Computed values

PbCdSnTe3 in P3m1 by rSCAN -> near-Fermi-level density of states (DOS, window half-width ≈ 0.4 eV) 0.109 states/eV per atom
PdSn4 in Ccce by LDA -> near-Fermi-level density of states (DOS, window half-width ≈ 0.2 eV) 0.322 states/eV per atom
TiRu2Al in P4/mmm, point defect Ag_{Ru}, 6.25% Ag by PBEsol -> unit-cell parameter a 3.027 angstrom, lattice parameter c 6.015 angstrom, ⟨d⟩ from the doped site to its 8 NNs 2.694 angstrom, atomic volume change ΔΩ/Ω_0 0.834 %
ordered Cu3Sn0.5Ge0.5 in Pmm2, neutral point defect Sn_{Ge}, 32-atom cell by PBEsol -> near-Fermi-level density of states (DOS, window half-width ≈ 0.4 eV) 0.256 states/eV per atom
HfTiN in Cmmm by PBE -> near-Fermi-level density of states (DOS, window half-width ≈ 0.2 eV) 0.450 states/eV per atom
Hf2NbN3 in Immm by SevenNet-l3i5 (machine-learned potential) -> atomic volume 11.5 Å³ per atom
HfZrO4 in Pmmn, (100) surface, 7.2 Å film by HSE06@PBE -> calculated E_g (direct) 5.532 eV
Au3AgIn in P3m1, neutral Au vacancy (next to 2 Ag, 6 Au and 3 In), 30-atom cell by PBE (remark: doubtful) -> near-Fermi-level density of states (DOS, window half-width ≈ 0.4 eV) 0.385 states/eV per atom
In3GaSe3S in P3m1, point defect Hg_{Ga}, under -1.6% of biaxial strain in the (0001) plane (on the ordered crystal's own axes), 1 in 4 by PBE+D3(BJ) (remark: doubtful: the moment doesn't fit the electron count, so bands are partly filled on this k-mesh) -> total magnetic moment per cell 0.555 μ_B, maximum local spin moment 0.030 μ_B
ordered SnS1.5Se0.5 in Pm by PBE+D3(BJ) -> formation enthalpy -0.49 eV atom⁻¹
Cs2PdF6 in Fm-3m, (110) slab, 9.5 Å film by r2SCAN -> ionization energy 7.59 eV
MoSe2, two-dimensional crystal by WC -> ionization energy 5.39 eV
CoPtSi4 in P4/mmm, (101) slab, 12.8 Å film by PBE -> near-Fermi-level density of states (DOS, window half-width ≈ 0.2 eV) 0.273 states/eV per atom
rhombohedral Al4C3 in R-3m, neutral point defect C_{i}, 28-atom cell, C-rich by r2SCAN (remark: doubtful: it includes the strain energy of another functional's geometry) -> energy of formation 3.87 eV
ScIn2GaO6 in R3, neutral In-on-Ga antisite, 40-atom cell, from the pure elements by PBE (remark: doubtful: it includes the strain energy of another functional's geometry) -> energy of formation 1.10 eV
FeCoNi in I4mm, (100) slab, 3.7 Å film by PBEsol -> net magnetic moment μ 1.81 μB per atom
Al4PBi2Sb in P3m1, neutral point defect V_{Sb}, 32-atom cell, from the pure elements by PET-MAD-S 1.6 (machine-learned potential) -> energy of formation 3.40 eV
ReWS4 in Pm, sheet, 2 layers by PBE+D3(BJ) -> near-Fermi-level density of states (DOS, window half-width ≈ 0.2 eV) 0.456 states/eV per atom
SrPbTi2O6 in P4mm by HSE06 -> calculated largest spacing between adjacent energy levels near the Fermi level 3.229 eV, calculated E_gap (HOMO-LUMO) 3.229 eV [experiment: Pb0.5Sr0.5TiO3 (alloy): optical gap = 3.55 eV (film)]
HfNbAlC in P-3m1, neutral point defect Hf_{Nb}, 32-atom cell by r2SCAN+SOC -> near-Fermi-level density of states (DOS, window half-width ≈ 0.4 eV) 0.325 states/eV per atom
alpha-MoB2 by optB88-vdW -> near-Fermi-level density of states (DOS, window half-width ≈ 0.4 eV) 0.510 states/eV per atom
FeCoNi2 in Pmmm, (110) slab, 8.0 Å film by r2SCAN (remark: doubtful: it includes the strain energy of another functional's geometry) -> surface formation energy 2.28 J/m²
HfSiO4 in F-43m by PBEsol -> atomic volume 23.1 Å³ per atom [experiment: HfSiO4 (I41/amd): volume = 10.73 Å³/atom (diffraction)]
MoRu3 in P63/mmc, (0001) slab, 8.6 Å film by PBEsol (remark: doubtful: it includes the strain energy of another functional's geometry) -> surface formation energy 2.77 J/m²
Sn2SiGeO8 in Pmmm by r2SCAN -> calculated E_gap 1.85 eV
Ta3B2 in P4/mbm, neutral point defect V_{Ta} (12-fold site), 30-atom cell by PBE -> average nearest-neighbor outward relaxation at the defect site -0.028 angstrom, maximum host-atom displacement 0.069 angstrom
ordered In0.75Ga0.25Se in Cm, two-dimensional crystal, 1 layer by HSE06@PBE (remark: doubtful) -> ionization energy 6.45 eV
VNbO4 in P-421m by PBE -> atomic volume 11.1 Å³ per atom
Cs3As2I9 in P-3m1 by PET-OMat-S (machine-learned potential) -> formation enthalpy -0.95 eV atom⁻¹
HfSn3Ge2Si2O16 in P1 by PBEsol (remark: doubtful) -> hole effective mass m_h* harmonically averaged over directions 6.364 mₑ
monoclinic LaTaO4, (001) slab, 7.6 Å film by LDA -> CBM depth below vacuum 1.95 eV
Cs3Rb3Cl3IBr2 in Cmm2 by PBEsol -> unit-cell parameter a 5.815 angstrom, cell length b 17.48 angstrom, lattice parameter c 8.280 angstrom, ρ 4.137 g cm⁻³, avg. NN distance r_NN 3.474 angstrom, shortest nearest-neighbor distance 3.407 angstrom